* trigonal ordered In0.5Al0.5N (No. 156), (0001) biaxial strain, ε = -1%: HSEsol calculated smallest direct gap 1.868 eV [experiment: In0.5Al0.5N (alloy, wurtzite, P63mc): optical gap 2.56 eV (film, sputtered on sapphire, degenerate n-type 10^20-10^21 cm-3, Burstein-Moss shifted)]
* rhombohedral germanium(II) telluride, under 1.5 GPa: PBE0 calculated smallest direct gap 1.177 eV
* Zn2SeTe (Pm): PBE+rVV10L+U calculated smallest direct gap 1.125 eV [experiment: ZnSe0.5Te0.5 (alloy, F-43m): band gap 2.3 eV]
* tetragonal Li4SrSe2I2 (No. 123), +3% shear, axes [001] and [100]: GW (G0W0 from PBE) calculated smallest direct gap 3.848 eV
* NiAs-type magnesium telluride, (10-10) biaxial strain, ε = -2%: HSE06@PBE calculated smallest direct gap 2.767 eV [experiment: unstrained MgTe (F-43m): band gap 3.6 eV]
* gallium monophosphide (GaP), constrained to the AlP lattice: HSE06@PBE calculated smallest direct gap 2.603 eV [experiment: unstrained GaP (zincblende, F-43m): smallest direct gap 2.78 eV (300 K)]
* Si2GeO6 (C222), +1% biaxial strain in the (001) plane: HSE06@PBE calculated smallest direct gap 6.775 eV
* HfTiGe2O8 (Pm), +1.6% uniaxial strain along [010]: GLLB-SC calculated smallest direct gap 5.902 eV
* ZnSiN2 (P3m1): HSEsol calculated smallest direct gap 2.011 eV
* orthorhombic ordered AlP0.25As0.75 (No. 38): rSCAN calculated smallest direct gap 1.783 eV
* LaInO3 (R-3c), +2% uniaxial strain along [0001]: PBEsol calculated smallest direct gap 2.962 eV
* LiZnF3 (Cmcm), at 16 GPa: WC calculated smallest direct gap 5.048 eV
* tetragonal La2ScAlO6 (No. 123): optB86b-vdW calculated smallest direct gap 2.967 eV
* HfSiC2 (P63mc): HSE06@PBE calculated smallest direct gap 1.784 eV
* tetragonal Mg6ZnS7 (No. 119): LDA calculated smallest direct gap 2.989 eV
* tetragonal Ga2S2Te (No. 109), under 4 GPa: HSE06@PBE calculated smallest direct gap 2.797 eV